Computed values

According to DFT-PBEsol, a neutral zirconium-on-scandium antisite (5-fold site) in Sc3ZrSb2 in #115 (24-site supercell, all Δμ = 0 relative to the elemental phases) has a defect formation energy of 0.4 eV.
According to DFT-PBEsol, a neutral palladium-on-lanthanum antisite in La2Pd3InSi4 in #115 (cell size N_atoms = 30) has a N(E) within ~0.4 eV of EF of 0.375 states/eV per atom.
According to DFT-PBEsol, Zr3Pt2PdZn3 in #189 has an elastic stiffness c33 of 148.3 GPa, an elastic stiffness c44 of 70.76 GPa, a VRH Poisson's ratio of 0.375, an aggregate compressional wave velocity VP of 4.453 km s⁻¹, a polycrystalline transverse sound velocity of 1.993 km s⁻¹ and a θD from elastic constants of 260.6 K.
According to r2SCAN+D3(BJ)-ATM, niobium-site ruthenium in layered LiNbO2 (1/8 substitution) has a substitution energy of 5.5 eV.
At the DFT-HSE06 level, Ba3MgTaNbO9 in #156 shows a theoretical largest energy gap near the Fermi level of 4.515 eV and a theoretical HOMO-LUMO energy gap ΔEHL of 4.515 eV.
At the MACE-MPA-0 (machine-learned potential) level, Sc2CoRh3Sn2 in #69 shows a formation enthalpy of -0.7 eV/atom.
According to DFT-PBEsol, Zn2GaNO2 in #36 has a cell volume per atom of 12 Å^3/atom.
In experiments on Sm2BiO2 (I4/mmm), a = 3.953 Å (powder). At the DFT-PBEsol level, Sm2BiO2 in #139 shows a unit-cell edge length a of 3.902 Å, a cell parameter along the c axis of 13.81 Å, a calculated density of 8.557 g/cm3, an average nearest-neighbor distance of 2.525 Å and a shortest interatomic distance of 2.254 Å.
According to DFT-r2SCAN, AgSn4Se5 (110) in #87 (13.0 Å thick film) has a work function Φ of 4.6 eV.
According to DFT (LDA), the (11-20) surface of InGa2AlO6 in R-3 (7.8 Å film) has an ionization energy of 7.6 eV.
When bulk CoGe (P213) is measured, the band gap is 0 eV (metallic, no gap). According to DFT-HSE06, CoGe (100) in #62 (13.4 Å thick film) has a theoretical Eg of 0.0 eV.
At the DFT-r2SCAN level, CoCuAl (100) in #11 (7.7 Å thick film) shows a γ_surf of 1.9 J m⁻².
At the HISS level, the (100) surface of RaBiO2I in Cmcm (12.3 Å film) shows a theoretical Eg (direct) of 2.734 eV.
At the PET-OMAD-S (machine-learned potential) level, Cu5P2 in #72 shows a formation enthalpy of 0.0 eV/atom.
According to DFT-r2SCAN, phosphorus-site antimony in Cu3PSe4 in #121 (1/5 substitution) has a unit-cell edge length a of 5.524 Å, a cell parameter along the c axis of 10.94 Å, a doped-site bond distance d_avg, averaged over the 4 nearest neighbours of 2.567 Å and a relative variation of the volume per atom of 2.108 %.
According to DFT-PBEsol, Tl2ReCl2Br4 (110) in #12 (5.7 Å thick film) (remark: not the ground state) has an electron affinity χ of 4.9 eV.
At the DFT-HSE06 level, TaTiAl2 in #123 shows a N(E) within ~0.4 eV of EF of 0.460 states/eV per atom.
According to MACE-MPA-0 (machine-learned potential), Fe2RuIr8 in #12 (remark: not the ground state) has a formation enthalpy of 0.0 eV/atom.
At the DFT-PBEsol level, a neutral O interstitial in Zr3TiMoC5 in Cm (30-atom cell) shows a largest atomic shift in the host crystal of 0.301 Å.
In the lab, undoped CuCNS (P63mc) shows a band gap of 3.6 eV. According to DFT-HSE06, copper-site iron in 2H beta-CuCNS (1/8 substitution) has a theoretical largest energy gap near the Fermi level of 2.379 eV, a theoretical HOMO-LUMO energy gap ΔEHL of 2.379 eV, a total spin magnetic moment of the cell of 3 Bohr magnetons and a largest atomic spin magnetic moment of 2.698 Bohr magnetons.
According to DFT-r2SCAN, a (110)-oriented film of Zr4NS (approximately 8 Å in thickness, {100}-oriented in the parent tetragonal frame, tellurium in place of the outermost sulfur) has a work function Φ of 3.3 eV.
According to PET-MAD-S 1.6 (machine-learned potential), a neutral Pt vacancy (next to 6 Se) in Sn2Pt2S3Se5 in P3m1 (48-atom cell, from the pure elements) (remark: doubtful: it includes the strain energy of another functional's geometry) has a defect formation energy of 3.8 eV.
At the PET-OMat-S (machine-learned potential) level, TiCoP in #62 shows a formation enthalpy of -1.1 eV/atom.
According to HISS, MgPd2 (010) in #62 (8.2 Å thick film) has a N(E) within ~0.2 eV of EF of 0.157 states/eV per atom.